[r2SCAN] K2WBr6 [Fm-3m] (remark: doubtful): N(E) within ~0.4 eV of EF = 0.769 states/eV per atom
[r2SCAN] strontium subnitride (Sr2N) [R-3m], (11-20) surface, 7.6-Å-thick slab (remark: doubtful: it includes the strain energy of another functional's geometry): γ_surf = 0.63 J/m^2
[PBEsol] HfZr3S2Se4Te2, freestanding sheet: calculated E_gap = 0.00 eV
[r2SCAN+D3(BJ)] tetradymite (Bi2Te2S) [R-3m]: a = 4.255 Å, c = 30.41 Å, ρ = 7.368 g/cm^3, mean nearest-neighbour distance = 3.015 Å, mean layer spacing = 10.14 Å [observed: a = 4.238, c = 29.589 Å (tetradymite), density 7.3 g/cm³ (tetradymite)]
[HSE06] Nb2As3P [Cm], (010) surface, 5.0-Å-thick slab: work function = 4.41 eV
[PBE+D3(BJ)] InGaSe2 [C2/m]: a = 11.93 Å, cell length b = 3.968 Å, c = 9.410 Å, ρ = 5.798 g/cm^3, mean nearest-neighbour distance = 2.585 Å, conventional-cell β = 118.2 deg
[PBEsol] NaCdO2 [R-3m], Mn substituting for Cd, 25% Mn (remark: doubtful): relative variation of the volume per atom = -5.620 %
[PET-MAD-S 1.6 (machine-learned potential)] rock-salt sodium bromide [Fm-3m], (110) surface, 4.3-Å-thick slab: γ_surf = 0.29 J/m^2 [observed: NaBr (Fm-3m): surface energy 0.178 J/m² ((001) face, extrapolated to 0 K, cleavage or contact angle)]
[r2SCAN+SOC] Hf2CN [P-3m1], (10-10) surface, 11.0-Å-thick slab: N(E) within ~0.2 eV of EF = 0.455 states/eV per atom
[PBE] CoNiGeSi [Pmc21], (010) surface, 17.8-Å-thick slab: γ_surf = 1.88 J/m^2
[PBE] diaspore-type ScHO2, (010) surface, 8.1-Å-thick slab: γ_surf = 1.29 J/m^2
[vdW-DF-C09] LaCoSi [P4/nmm], (100) surface, 8.1-Å-thick slab: work function = 2.76 eV [observed: LaCoSi (P4/nmm): work function 2.7 eV]
[PBE] chalcopyrite zinc tin antimonide, (110) surface, 6.8-Å-thick slab: work function = 4.62 eV
[LAK] NbTaTi2O8 [C2/m]: total magnetic moment per atom = 0.16 μB/atom
[PBE] FeNiB2 [Pmc21]: N(E) within ~0.4 eV of EF = 0.450 states/eV per atom
[MACE-MPA-0 (machine-learned potential)] gold (Au) [I4/mmm], (001) surface, 8.6-Å-thick slab: γ_surf = 1.07 J/m^2 [observed: Au (Fm-3m): mean surface energy 1.4 J/m² (solid-vapor)]
[PBEsol] Pd2Au3Ag [C2/m], (100) surface, 9.3-Å-thick slab: N(E) within ~0.2 eV of EF = 0.376 states/eV per atom
[AM05] WMoN2 [P3m1]: N(E) within ~0.4 eV of EF = 0.375 states/eV per atom
[PBEsol] vacancy-ordered double perovskite Cs2SnBr6 [Fm-3m], (111) surface, 12.5 Å film: IP = 6.26 eV
[LDA] orthorhombic germanium monoselenide, freestanding sheet, 3 layers thick: conduction band minimum below the vacuum level = 4.11 eV [observed: GeSe (Pnma): electron affinity 4.27 eV (ionisation energy less the band gap)]
[r2SCAN+rVV10] galena (lead(II) sulfide) [Fm-3m], (001) surface, 9.0-Å-thick slab: IP = 4.59 eV [observed: PbS (Fm-3m): ionisation energy 5 eV (photoemission threshold)]
[PBE+D3(BJ)] HfTaSe4 [P2/m], freestanding sheet, 1 ML: formation energy = -0.92 eV per atom
[CHGNet 0.3.0 (machine-learned potential)] CuBi [P63/mmc]: average volume per atom = 21.7 Å3/atom
[TPSS] rutile-type iridium dioxide, Al dopant on an Ir site (Al_Ir), 1 of 8 replaced: N(E) within ~0.4 eV of EF = 0.451 states/eV per atom
[PBE+D3] SnHgSe2 [Cm], freestanding sheet, 4 layers thick: electron effective mass m* = 0.22 m_e
[PBEsol] CuIn2PS2 [I-4m2], (100) surface, 6.0 Å film: γ_surf = 0.65 J/m^2
[PET-MAD-S 1.6 (machine-learned potential)] BiSbSe2Te, freestanding sheet: enthalpy of mixing from the two-dimensional end members Bi2Se2Te and Sb2Se2Te of the same structure type = -0.877 meV atom⁻¹
[PBE+D3(BJ)] WSTe [R3m]: a = 3.327 Å, c = 19.31 Å
[LAK] nonacobalt octasulfide (Co9S8) [I4/mmm]: N(E) within ~0.4 eV of EF = 0.451 states/eV per atom
[MACE-MPA-0 (machine-learned potential)] cubic silver(I) oxide: average volume per atom = 18.8 Å3/atom [observed: volume 17.50 Å³/atom (diffraction)]
[PET-OMat-S (machine-learned potential)] CsCl-type LiAg [Pm-3m]: average volume per atom = 16.1 Å3/atom [observed: volume 15.90 Å³/atom (diffraction)]
[RPBE] Fe3Sn [Fm-3m]: N(E) within ~0.2 eV of EF = 0.825 states/eV per atom, mean Fermi velocity ⟨vF⟩ = 3.480 10⁵ m/s, DOS spin polarization near EF = -36.39 %, largest local magnetic moment (spin contribution) = 2.527 μ_B [observed: Fe3Sn (D0_19, P63/mmc): ordered moment 2.27 μB (for Fe, 77 K)]